DFT results

vdW-DF-cx gives tetragonal Lu2SeS (space group P4/mmm) a computed band gap of 0.0 eV.

HSE gives the (100) surface of SnGeO4 (space group Pmmm) (7.6 Å film) a computed band gap of 2.1 eV.

HISS gives a sheet of Mg2MnI6 (space group P-31m) (2 layers) a computed band gap of 4.5 eV.

PBEsol+DMFT predicts that monoclinic CoAu5In2 (space group Pm) has a computed band gap of 0.0 eV.

HSE predicts that Ca2GeO4 (space group Fddd) has a computed band gap of 5.4 eV.

DFT-LDA predicts that cubic RhGa (space group P213) has a computed band gap of 0.0 eV.

HSE predicts that the (110) surface plane of monoclinic MgPb4S4Se (space group C2/m) (11.6 Å thick layer) has a computed band gap of 1.9 eV.

HSE gives the (100) surface of Ti4MoC4 (space group I4/m) (6.8 Å film) a computed band gap of 0.0 eV.

r2SCAN+SOC gives the (101) surface of PtAu4 (space group I4/m) (6.9 Å film) a computed band gap of 0.0 eV.

HISS gives tetragonal Sr2Pd4P3 (space group I-4m2) a computed band gap of 0.0 eV.

HSE predicts that SrInSn4 (space group Immm) has a computed band gap of 0.0 eV.

HLE16 gives Ag3PO4 (space group R3c) a computed band gap of 2.4 eV.

optB88-vdW gives orthorhombic Au3In4Sb2 (space group Immm) a computed band gap of 0.0 eV.

HSE gives the (010) surface plane of orthorhombic BaIn2Ga (space group Amm2) (12.6 Å thick layer) a computed band gap of 0.0 eV.

HSE predicts that the (010) surface of MgMnBi2S4Cl2 (space group C2/m) (5.7 Å film) (remark: not the ground state) has a computed band gap of 1.7 eV.

HSE predicts that the (100) surface plane of orthorhombic TaAsTe (space group Immm) (3.6 Å thick layer) has a computed band gap of 0.0 eV.

HSE gives the (0001) surface plane of trigonal Ni2ZnAl2 (space group P-3m1) (9.7 Å thick layer) a computed band gap of 0.0 eV.

HSE predicts that the (100) surface plane of orthorhombic Sr2In3 (space group Fdd2) (8.5 Å thick layer) has a computed band gap of 0.0 eV.

r2SCAN+SOC gives the (110) surface plane of tetragonal VW2GeSi5 (space group I4mm) (6.8 Å thick layer) a computed band gap of 0.0 eV.

GGA-PBEsol predicts that a film, in (001) orientation, of RaCrS2 (around 9 Å in thickness, indices relative to the ordered structure's axes, outermost S exchanged for O) has a computed band gap of 0.0 eV.

HSE gives SrAu2SnSe3S (space group P1) a computed band gap of 1.3 eV.

r²SCAN predicts that KBiSSe (space group R3m) has a computed band gap of 1.6 eV.

r²SCAN gives the (110) surface plane of cubic MgScAu2 (space group Fm-3m) (7.0 Å thick layer) a computed band gap of 0.0 eV.

DFT-LDA gives the (110) surface plane of cubic MnRh2Ga (space group Fm-3m) (6.3 Å thick layer) a computed band gap of 0.0 eV.

GGA-PBEsol predicts that monoclinic Zn5Cd3S8 (space group Cm) has a computed band gap of 1.5 eV.

HSE predicts that the (001) surface plane of monoclinic Au4Cu2Zn3 (space group C2/m) (5.9 Å thick layer) has a computed band gap of 0.0 eV.

HSE predicts that the (11-20) surface plane of rhombohedral MgSc4PdCu2 (space group R-3m) (4.7 Å thick layer) has a computed band gap of 0.0 eV.

HSE gives the (11-20) surface of LiO (space group P-6m2) (6.2 Å film) a computed band gap of 3.8 eV. In the lab, bulk LiO (P63/mmc) shows an optical gap of 3.0 eV (powder, 295 K, UV/Vis diffuse reflectance).

HSE gives the (110) surface plane of tetragonal TiIr2In (space group P4/mmm) (8.4 Å thick layer) a computed band gap of 0.0 eV.

PBEsol+D3(BJ) predicts that monoclinic Al2GaS3 (space group C2/m) has a computed band gap of 1.6 eV.

GGA-PBEsol gives monoclinic Zr2Ta2NbFe (space group C2/m) a computed band gap of 0.0 eV.

HSE gives the (11-20) surface of FeCo3Pd2 (space group P-3m1) (7.8 Å film) a computed band gap of 0.0 eV.